First-principles data

barium sulfide (BaS₂) (space group Immm), biaxially strained by +1.2% in the (010) plane / PBEsol / volume 30 Å³ per atom [measured: unstrained BaS2 (C2/c): volume = 29.04 Å³/atom (diffraction)]